First-principles data

GaIrFe in P-62m, no. 189 / GGA-PBEsol / magnetic moment: 1.0 μB/atom
InYSe3 in P3m1, no. 156, neutral indium vacancy, 35-site supercell, all Δμ = 0 relative to the elemental phases / SevenNet-0 (machine-learned potential) (remark: doubtful: it includes the strain energy of another functional's geometry) / formation energy: 2.5 eV
Zn2Rh4Sr3, (001) slab, film thickness ~8 Å, plane indexed on the ordered lattice / r²SCAN / density of states within about 0.2 eV of the Fermi level: 0.922 states/eV per atom
AlZn3Sr3 in P-1, no. 2 / r²SCAN+D4 / density of states within about 0.4 eV of the Fermi level: 0.651 states/eV per atom
Sn2GaIn6 in C2/m, no. 12, (100)-oriented surface, 12.4 Å thin film / HSE (remark: doubtful: it includes the strain energy of another functional's geometry) / surface energy: 0.4 J/m2
α-Ta2C in P-3m1, no. 164, rhodium replacing tantalum, substituted fraction x = 1/18 / GGA-PBEsol / substitution energy: 1.7 eV
Al3GaMg2O8 in R3m, no. 160 / BEEF-vdW (remark: doubtful: it includes the strain energy of another functional's geometry) / formation energy: -2.8 eV/atom
enargite Cu3AsS4, iron replacing copper (site 1 of 2), substituted fraction x = 1/12 / HSE / theoretical widest gap near the Fermi level: 0.582 eV / theoretical gap between filled and empty levels: 0.582 eV / net spin moment of the cell: 3 μB / largest spin moment on one atom: 3.439 μB [experiment: undoped Cu3AsS4 (Pmn21): band gap 1.24 eV]
TlHgF6 in P-1, no. 2, ultrathin sheet, thickness 1 layer / rev-vdW-DF2 (remark: doubtful: the average over energy may be far from the value at the Fermi level itself, and can even change the other way) / density of states within about 0.2 eV of the Fermi level: 0.569 states/eV per atom
AlB2-type CrB2 in P6/mmm, no. 191, (10-11)-oriented surface, 5.8 Å thin film / PET-OMat-S (machine-learned potential) / surface energy: 1.5 J/m2
Sc6ZnIn in P4/mmm, neutral Sc vacancy (next to 4 In and 8 Sc), 32-atom cell, from the pure elements / r²SCAN / formation energy: 1.4 eV
Pt2RuNb in P4/mmm, no. 123, copper replacing platinum, doped with 25% copper / r²SCAN-L / density of states within about 0.4 eV of the Fermi level: 0.465 states/eV per atom
SnKFBr2 in P21/m, no. 11 / rVV10 / lowest optical phonon at the zone centre (negative if imaginary): 37.01 cm⁻¹
ordered Zr0.5Ti0.5As in P-3m1, no. 164, (11-20)-oriented surface, 9.2 Å thin film / r²SCAN / work function: 4.1 eV
GaFeSc4, (010) slab, thickness ≈ 12 Å, indices referred to the ordered cell, Hf substituted for the outermost Sc / HSE / density of states within about 0.2 eV of the Fermi level: 0.648 states/eV per atom
H2P2ZrO6, nitrogen replacing oxygen in a sheet, substituted fraction x = 1/18 / HISS (remark: doubtful) / theoretical widest gap near the Fermi level: 3.832 eV
LaCaSi2 in Cmcm, no. 63, (001)-oriented surface, 6.6 Å thin film / GGA-PBEsol / work function: 3.7 eV
Ga4Ir3RuY2 in P-4m2, no. 115, neutral gallium vacancy (site 2 of 3), 30 atoms/cell / rMS-RPBEl / density of states within about 0.4 eV of the Fermi level: 0.553 states/eV per atom
MgS in P42/mnm, no. 136 / DD-r²SCANH / theoretical widest gap near the Fermi level: 5.558 eV / theoretical gap between filled and empty levels: 5.558 eV
NbNiP2 in P63/mmc, no. 194 / r²SCAN+rVV10 / volume: 14 Å³/atom [experiment: NbNiP2 (Pnma): volume 13.78 Å³/atom (diffraction)]
HfZnN2 in P3m1, no. 156, carbon replacing nitrogen (6-fold site), substituted fraction x = 1/18 / GGA-PBEsol (remark: doubtful: the moment doesn't fit the electron count, so bands are partly filled on this k-mesh) / net spin moment of the cell: 0.749 μB / largest spin moment on one atom: 0.153 μB
BaOsF6 in R-3, (11-20) surface, 3.7 Å film / HISS / largest spin moment on one atom: 1.248 μB
Ru4MoHf5 in P4/mmm, no. 123, (110)-oriented surface, 6.8 Å thin film / HSE / work function: 4.4 eV
Pt3Mg5 in I4/mcm, no. 140, (101)-oriented surface, 9.4 Å thin film / N12 / theoretical band gap: 0.0 eV